Task: estimate the DFT-PBEsol result for the YAgSe$_{2}$ (100) surface (space group P-42$_{1}$m, no. 113) (thickness t = 16.6 Å).
Answer: valence band maximum below the vacuum level 5.80 eV

Task: estimate the r²SCAN+rVV10 result for the Rh$_{3}$NiB$_{2}$ (100) surface (space group C2/m, no. 12) (thickness t = 5.5 Å).
Answer: γ$_{surf}$ 2.74 J/m²

Task: estimate the hybrid DFT (HSE06) result for the (010) surface of MgPb3S3Se (space group Cm) (8.2 Å film).
Answer: calculated bandgap 2.17 eV

Q: What does DD-PBE0 give for NiC$_{4}$N$_{6}$ (space group P4$_{2}$/mnm, no. 136)?
A: The calculated widest band gap in the vicinity of the Fermi level is 5.618 eV, the calculated highest occupied to lowest unoccupied eigenvalue gap is 5.618 eV and the highest spin magnetic moment among all atomic sites is 1.733 μB.
In experiments on NiC4N6 (Pnnm), the ordered moment is 2.21 μB (for Ni, neutron powder diffraction).

Task: estimate the vdW-DF-cx result for the point defect Mo$_\text{Zr}$ in Zr$_{2}$V$_{3}$Al (space group R-3m, no. 166) (with 12.5% molybdenum).
Answer: D(E) averaged from about 0.4 eV below to about 0.4 eV above E$_{F}$ 1.385 states/eV per atom

Q: What does PET-OMat-S (machine-learned potential) give for Cd$_{3}$Hg$_{2}$STe$_{4}$ (space group R3m, no. 160)?
A: The formation energy per atom is -0.34 eV/atom.

Q: What does hybrid DFT (HSE06) give for the neutral point defect V$_\text{Se}$ (site 1 of 2) in In$_{2}$Ga$_{2}$S$_{3}$Se$_{3}$ (space group C2, no. 5) (supercell size: 30 atoms, reference: pure elements) (remark: doubtful: it includes the strain energy of another functional's geometry)?
A: The defect formation energy is 2.58 eV.

Q: What does DFT (r2SCAN) give for the point defect In$_\text{Sn}$ in CaZnSn (space group P6$_{3}$mc, no. 186) (site fraction 1/8)?
A: The D(E) averaged from about 0.4 eV below to about 0.4 eV above E$_{F}$ is 0.145 states/eV per atom.